DFT results

Calculations on La2Mn2O3S2 (I4/mmm, no. 139) with r2SCAN meta-GGA yield a formation energy of -2.6 eV per atom.
Calculations on LaMn3Si2 (Imma, no. 74) with DFT (PBE) yield a formation energy of -0.4 eV per atom.
Calculations on BaTi2SnO6 (I4mm, no. 107) with r2SCAN meta-GGA yield a formation energy of -2.9 eV per atom.
Calculations on NaCl-type ThSb with r²SCAN+rVV10 yield a formation energy of -1.1 eV per atom.
Calculations on SrV2F6 (C2/m) with r2SCAN meta-GGA yield a formation energy of -3.4 eV per atom.
With HSE06 hybrid DFT, we obtain for Li2BeF4 (R-3, no. 148) a formation energy of -3.3 eV per atom. Experimentally, Li2BeF4 (R-3) has a formation enthalpy of -2272.7 kJ/mol (hexagonal, 298 K).
Calculations on TmLuS3 (R3, no. 146) with r2SCAN meta-GGA yield a formation energy of -2.3 eV per atom.
With r2SCAN meta-GGA, we obtain for GdZr2B6 (P6_3/mmc, no. 194) a formation energy of -0.9 eV per atom.
With r²SCAN+U, we obtain for Mn3Fe3W2O12 (P1, no. 1) a formation energy of -2.0 eV per atom.
With DFT (PBE), we obtain for Cs2O (P4/nmm, no. 129) a formation energy of -0.9 eV per atom. Measurements on Cs2O (hexagonal, R-3m) find a formation enthalpy of -346 kJ/mol (298 K).
Calculations on Na3WO3F3 (R3, no. 146) with r²SCAN+rVV10 yield a formation energy of -2.7 eV per atom.
Calculations on Mn4NCl5 (P31m, no. 157) with r²SCAN+U yield a formation energy of -1.2 eV per atom.
Calculations on MgV2O5 (Cmcm, no. 63) with r²SCAN+U yield a formation energy of -2.6 eV per atom.
With DFT (PBE), we obtain for VPt3 (P6_3/mmc, no. 194) a formation energy of -0.4 eV per atom. In experiments on VPt3 (I4/mmm), the formation enthalpy is -110 kJ/mol (direct synthesis calorimetry at 1473 K).
Calculations on EuCN2 (Pnnm) with r²SCAN+rVV10 yield a formation energy of -1.0 eV per atom.
Calculations on Rb5Tl2In2I9 (P-6m2, no. 187) with r2SCAN meta-GGA yield a formation energy of -1.2 eV per atom.
With DFT (PBE), we obtain for Ti4Nb3Sn (P4/mmm, no. 123) a formation energy of -0.1 eV per atom.
Calculations on Cu2CrO4 (I4_1/amd, no. 141) with r2SCAN meta-GGA yield a formation energy of -1.3 eV per atom.
With HSE06 hybrid DFT, we obtain for CaCuSb (P63/mmc) a formation energy of -0.8 eV per atom.
With r²SCAN+U, we obtain for Y3Mn2As2F7 (Immm, no. 71) a formation energy of -3.1 eV per atom.
Calculations on TlVF6 (P4_2/mcm, no. 132) with r2SCAN meta-GGA yield a formation energy of -2.8 eV per atom.
Calculations on CaFeO2Cl (Cmcm, no. 63) with r²SCAN+U yield a formation energy of -2.2 eV per atom.
Calculations on Hf2CuAl3 (P63/mmc) with r2SCAN meta-GGA yield a formation energy of -0.5 eV per atom.
Calculations on MnIr3 (Pm-3m, no. 221) with r2SCAN meta-GGA yield a formation energy of -0.2 eV per atom.
Calculations on CsCaSbSe4 (P2_1, no. 4) with r²SCAN+rVV10 yield a formation energy of -1.1 eV per atom.
Calculations on VW2MoB6 (Amm2) with r2SCAN meta-GGA yield a formation energy of -0.5 eV per atom.
Calculations on LiBF4 (P4/n, no. 85) with r²SCAN+rVV10 yield a formation energy of -3.1 eV per atom. When LiBF4 (P3121) is measured, the formation enthalpy is -1838.4 kJ/mol (298 K).
Calculations on HgCd3Te4 (P-43m, no. 215) with HSEsol yield a formation energy of -0.5 eV per atom.
Calculations on LiSrVO4 (P31c) with r2SCAN meta-GGA yield a formation energy of -2.9 eV per atom.
With DFT (PBE), we obtain for NaCrP2S6 (P2/c, no. 13) a formation energy of -0.6 eV per atom.
With r²SCAN+rVV10, we obtain for PbPdF6 (R-3, no. 148) a formation energy of -1.9 eV per atom.
With r²SCAN+U, we obtain for TlCrO3 (P6_322, no. 182) a formation energy of -1.5 eV per atom.